Crystal, Symmetry, System, Method, Remark, Result, measured
MgPdTe(110) surface, F-43m, -, r2SCAN, -, surface formation energy 0.66 J/m2, -
K8Ba8BiNb7S32, Pm, -, HSEsol, -, formation enthalpy -1.51 eV atom⁻¹, -
HfTi2Sn3B2O9N2, P312, -, HSE06, -, calculated direct band gap 2.81 eV; calculated energy gap including spin-orbit interaction 2.39 eV, -
CdBe3Te4, I-42m, (102) surface, r2SCAN, -, surface formation energy 0.34 J/m2, -
WAs2, C2/m, -, r2SCAN, -, formation enthalpy -0.07 eV atom⁻¹, -
Ta4O5, Cmmm, -, r2SCAN, -, D_calc 12.14 g/cc; E_hull (compound itself excluded from the hull) 46 meV/atom; crystal binding energy relative to isolated atoms 7.50 eV atom⁻¹; D(EF) 0.23 per eV per atom, -
PtAl2Se4, P-3m1, -, rev-vdW-DF2, -, net spin moment 0.00 μB/atom, -
AlNbO3, P-6m2, (11-20) surface, r2SCAN, -, surface formation energy 2.01 J/m2, -
CaBi2O4, P42/mbc, -, HSE06, -, calculated bandgap 3.76 eV, -
Na2Nb6C3O6, P63/mcm, (0001) surface, r2SCAN, -, surface formation energy 0.60 J/m2, -
LiCaZnAlO4, I-4, -, HSE06, -, net spin moment 0.00 μB/atom, -
TlIr2O4(010) surface, Pmmn, -, r2SCAN, -, surface formation energy 0.18 J/m2, -
Y2Zr5N8, R-3m, -, r2SCAN, -, D_calc 6.39 g/cc; E_hull (compound itself excluded from the hull) 112 meV/atom; crystal binding energy relative to isolated atoms 6.81 eV atom⁻¹; D(EF) 0.11 per eV per atom, -
ordered In0.5Al0.5N(100) surface, Pna21, -, r2SCAN, -, E_vac − E_VBM 5.38 eV, -
Cu3S2, R-3m, -, PBEsol, -, D_calc 5.60 g/cc; E_hull (compound itself excluded from the hull) 32 meV/atom; D(EF) 0.53 per eV per atom, -
La2NiSnO6, P21/c, -, r2SCAN+U, -, D_calc 7.07 g/cc; E_hull (compound itself excluded from the hull) 4 meV/atom, -
Zr3Re5Os(0001) surface, R-3, -, r2SCAN, -, surface formation energy 2.94 J/m2, -
TiCoB3, Cmcm, -, r2SCAN, -, formation enthalpy -0.75 eV atom⁻¹, -
CaPd3Ti4O12, Im-3, -, r2SCAN, -, D_calc 5.86 g/cc; E_hull (compound itself excluded from the hull) 80 meV/atom; crystal binding energy relative to isolated atoms 5.82 eV atom⁻¹, -
Ca4MgS5, I4/m, -, r2SCAN, -, total (electronic + ionic) dielectric constant ε0 for screening of a point charge 19.0, -
CuZn4S4Cl, P213, -, r2SCAN+rVV10, -, B0 69 GPa, -
LiIr2O4, Fd-3m, -, r2SCAN, -, cell volume per atom 11.5 Å^3/atom, -
KYPt2, P4/mmm, -, r2SCAN, -, cell volume per atom 23.7 Å^3/atom, -
PdGeS, Pca21, -, r2SCAN, -, net spin moment 0.00 μB/atom, -
Ba2PdSi(101) surface, P21/m, -, r2SCAN, -, surface formation energy 0.56 J/m2, -
Sc3TiC2, R-3m, -, r2SCAN, -, cell volume per atom 16.5 Å^3/atom, -
Co3SeS5, P21, -, r2SCAN, -, largest atom-resolved magnetic moment 1.18 μB; magnetization 0.26 T; abs((N_↑ − N_↓)/(N_↑ + N_↓)) at EF 100 %; FM stabilisation energy against the most favourable competing order 33 meV per magnetic atom, -
Li2ZrN2, P-3m1, -, r2SCAN+D4, -, cell volume per atom 10.0 Å^3/atom, -
calcite-type InBO3, R-3c, -, r2SCAN, -, shear modulus of elasticity 77 GPa; Young's modulus E 202 GPa, -
CrTaO4, Pbcn, -, r2SCAN, -, B0 255 GPa, "CrTaO4 (alloy, P42/mnm): bulk modulus 181 GPa"
Mn3Hf2N5, R-3m, -, r2SCAN, -, B0 190 GPa, -
ScZr3C4(100) surface, Pm-3m, -, r2SCAN, "on the ScZrC2 side of (100), nearest to C and Zr", dissociation barrier of adsorbed NH3 (r2SCAN) 0.76 eV; ETS for NH3 dissociation in r2SCAN -0.08 eV; r2SCAN energy of NH3 fragments coadsorbed on neighboring sites -0.71 eV, -